First-principles data

Zn3V [No. 221]
functional: AM05
computed E_gap: 0.0 eV

GaAgSeTe [No. 156], (11-20) surface plane, 5.8 Å slab
functional: DFT (PBEsol)
surface energy: 0.0 J/m^2

Al3Ga2As4Sb [No. 160], (11-20) surface plane, 6.2 Å slab
functional: optB88-vdW
remark: doubtful: it includes the strain energy of another functional's geometry
surface energy: 0.8 J/m^2

Sb4As2PNF2 [No. 8]
functional: r2SCAN meta-GGA
remark: doubtful: it includes the strain energy of another functional's geometry
excess enthalpy over a mechanical mixture of C2/m Sb2AsPF and C2/m Sb2AsNF: 30.79 meV atom⁻¹

OICl [R-3], N substituting for O, 1 in 12
functional: LAK
remark: doubtful: it includes the strain energy of another functional's geometry
energy of substitution: 3.7 eV

SnPb2Mg3Se6 [C2/m], (010) surface, 18.5 Å film
functional: PBE0@PBE
valence band maximum below the vacuum level: 4.6 eV

alpha-GeTe [R3m], As substituting for Te, under +1% of biaxial strain in the (0001) plane, 1 in 16
functional: DFT (PBEsol)
energy of substitution: 0.6 eV

zinc-blende CdSe
functional: Stillinger-Weber (force field)
volume per atom: 28 Å³ per atom
experiment: CdSe (P63mc): volume = 28.05 Å³/atom (diffraction)